Computed values

Hf1 Si4 Ti2 W1 (Pm), under uniaxial strain of -0.8% in the [100] direction / PBEsol / volume: 14.9 Å³ per atom
C1 Hf4 N4 Zr1 (R3m), under uniaxial strain of +2.4% in the [1-100] direction / PBE / volume: 12.1 Å³ per atom
Hf3 N6 Ta1 Ti2 (C2/m), -3% (001) biaxial strain / PBEsol / volume: 10.2 Å³ per atom
ordered Ta0.5Nb0.5B (R-3m) / PBE / volume: 12.2 Å³ per atom
C1 Ge1 Mn3 (I4/mcm) / PBE / volume: 11.2 Å³ per atom; vs experiment: volume 11.68 Å³/atom (diffraction)
ordered In0.5Al0.5Bi (F-43m) / MACE-MPA-0+D3(BJ) (machine-learned potential) / volume: 34.7 Å³ per atom
C1 N3 Nb2 Ta2 (I4/mmm), at a pressure of 7.5 GPa / r²SCAN / volume: 10.6 Å³ per atom
I2 Mg1 (R-3m) / PBE+D3 / volume: 34.9 Å³ per atom; vs experiment: I2 Mg1 (P-3m1): volume 34.18 Å³/atom (150 K, diffraction)
Al1 As1 B1 Sb1 (Pmm2) / LDA / volume: 20.4 Å³ per atom
purple plague (AuAl2) (Fm-3m) / r²SCAN+D4 / volume: 17.9 Å³ per atom; vs experiment: volume 18.00 Å³/atom (diffraction)
delafossite ScCuO2 (R-3m), under uniaxial strain of +2.4% in the [0001] direction / PBEsol / volume: 12.7 Å³ per atom; vs experiment: unstrained ScCuO2 (R-3m): volume 12.75 Å³/atom (diffraction)
O8 W3 Zr1 (P2/m) / r²SCAN / volume: 11.5 Å³ per atom
ordered Ta0.2Nb0.8N (Amm2), +0.75% (001) biaxial strain / PET-OMat-S (machine-learned potential) / volume: 11.2 Å³ per atom
Al2 Ge4 O11 (P-1), under uniaxial strain of -1% in the [010] direction / PET-OMat-S+D3(BJ) (machine-learned potential) / volume: 13.9 Å³ per atom
Nb1 O6 Pb2 Sn1 (Pmm2) / PBE / volume: 16.5 Å³ per atom
ordered Si0.5Sn0.5 (P3m1) / WC / volume: 26.9 Å³ per atom